DFT results

PET-OMAD-S (machine-learned potential) run on SrGe₄Se₂S₃ (Immm) finished: V/N = 21.7 Å3/atom
WC run on Rb₂AuH₅ (I4mm), +3.6% biaxial strain parallel to (001), zero out-of-plane strain (remark: without LO-TO splitting) finished: highest optical phonon frequency at Γ = 2039 cm-1
LDA run on Zn2SSe (P-4m2), +1.6% biaxial strain in the (001) plane finished: computed band gap = 1.57 eV
MACE-MPA-0 (machine-learned potential) run on Ba₂Ni₃S₅ (Cmmm) finished: heat of formation = -0.88 eV/atom
r2SCAN+D3(BJ) run on Te₂AsPSe (C2/m) (remark: doubtful: the cell and its end members may not have kept one structure) finished: ΔH_mix relative to Te₂As₂Se (R3̄m) and Te₂P₂Se (R3̄m) = 7.476 meV atom⁻¹
r2SCAN run on Sr2Ca2P2S (I4/mmm) finished: mh* (harmonic average over directions) = 0.553 m_e
r2SCAN run on TiInSn (Cmcm) finished: heat of formation = -0.18 eV/atom
SevenNet-l3i5 (machine-learned potential) run on WGeSi (F222) (remark: doubtful: it relaxed to a cell whose proportions differ from the given one's by over 8%) finished: softest optical mode frequency at q = 0 (negative if unstable) = 88.24 cm-1
PBEsol run on Ga₃Al₂P₅ (Imm2) finished: softest optical mode frequency at q = 0 (negative if unstable) = 83.46 cm-1, isotropic average of the lattice thermal conductivity tensor at 300 K = 38.19 W/mK, direction-averaged lattice contribution to the thermal conductivity at 300 K with every element isotopically pure = 39.15 W/mK
r2SCAN run on GaAsS4 (I-4), on the lattice of AlAsS4 finished: average nearest-neighbour interatomic distance = 2.197 Å
MS0 run on AgZn2GaSe4 (I-42m) finished: computed min. direct gap = 1.087 eV
MS-PBEl run on NbRh3Ge2 (P4/mmm) finished: electronic DOS in a window of about ±0.2 eV centered on the Fermi energy = 0.803 states/eV per atom
PBEsol run on HfO₂ (P4₂/nmc), under biaxial strain of -3% in the (110) plane finished: V/N = 10.4 Å3/atom [lab value: unstrained HfO2 (P21/c): volume = 11.53 Å³/atom (diffraction)]
r2SCAN run on HfSb₂ (I4/mmm) finished: ρ(300 K) = 15.6 μΩ-cm
BLYP run on Mo₃Nb₃Pt₂ (R32) (remark: doubtful: the average over energy may be far from the value at the Fermi level itself, and can even change the other way) finished: electronic DOS in a window of about ±0.2 eV centered on the Fermi energy = 1.258 states/eV per atom
PET-OMAD-S (machine-learned potential) run on rock-salt InN (Fm-3m), +1% uniaxial strain along [111], other dimensions held (remark: without LO-TO splitting) finished: highest optical phonon frequency at Γ = 284 cm-1 [lab value: InN (F-43m): highest zone-centre phonon = 457 cm⁻¹ (film, Raman scattering)]
DD-r2SCANH run on BaMg₅P₄ (P3̄m1), [11̄00] axis strained uniaxially by +0.75% finished: computed min. direct gap = 2.496 eV
LDA run on CsCaSbBr₆ (P312) finished: heat of formation = -1.65 eV/atom
rVV10 run on Zr₃Te₂ (I4/mmm) finished: electronic DOS in a window of about ±0.4 eV centered on the Fermi energy = 0.740 states/eV per atom
Stillinger-Weber (force field) run on Hg₂Zn₂SeTe₃ (P4̄m2) finished: Hill shear modulus = 17.94 GPa, modulus of elasticity (Hill average) = 48.10 GPa, elastic stiffness coefficient c11 = 67.54 GPa, elastic stiffness coefficient c12 = 35.29 GPa, elastic stiffness coefficient c13 = 43.96 GPa, elastic stiffness coefficient c33 = 74.53 GPa
MGGAC run on LiScAuAl (F4̄3m) finished: mh* (harmonic average over directions) = 0.377 m_e
PET-OMat-S (machine-learned potential) run on CoCu₄Sn (F4̄3m) (remark: not the ground state; without LO-TO splitting) finished: highest optical phonon frequency at Γ = 351 cm-1
HISS run on Cd3ZnSe4 (P3m1) finished: computed min. direct gap = 2.035 eV
HSE06 run on Mg2SeTe (I-42d) finished: computed min. direct gap = 3.205 eV
MACE-MPA-0 (machine-learned potential) run on NiAg₅ (Cmmm), under biaxial strain of -0.75% in the (001) plane finished: softest optical mode frequency at q = 0 (negative if unstable) = 85.80 cm-1
HSE06 run on Na₂MoOBr₅ (I4mm) (remark: not the ground state) finished: V/N = 36.2 Å3/atom
r2SCAN run on AgInSeS (I2₁2₁2₁) finished: V/N = 26.2 Å3/atom
LDA (VWN) run on NbWMo₂ (F4̄3m) finished: electronic DOS in a window of about ±0.2 eV centered on the Fermi energy = 0.487 states/eV per atom, average Fermi velocity = 7.185 10⁵ m/s
SCAN run on Mg₂PtAg (Fm3̄m) finished: electronic DOS in a window of about ±0.2 eV centered on the Fermi energy = 0.297 states/eV per atom, average Fermi velocity = 10.77 10⁵ m/s
SevenNet-0+D3(BJ) (machine-learned potential) run on CdZn3SiO6 (R3m) finished: heat of formation = -1.47 eV/atom
HSE06 run on Mo5W (P4/mmm) (remark: doubtful) finished: electronic DOS in a window of about ±0.2 eV centered on the Fermi energy = 0.442 states/eV per atom
EAM (force field) run on ZrTiPd (P4/nmm), under biaxial strain of -0.8% in the (001) plane (remark: doubtful: it relaxed to a cell whose proportions differ from the given one's by over 8%) finished: strain energy per atom = 0.260 meV atom⁻¹, average in-plane normal stress (+ tensile, − compressive) = -0.262 GPa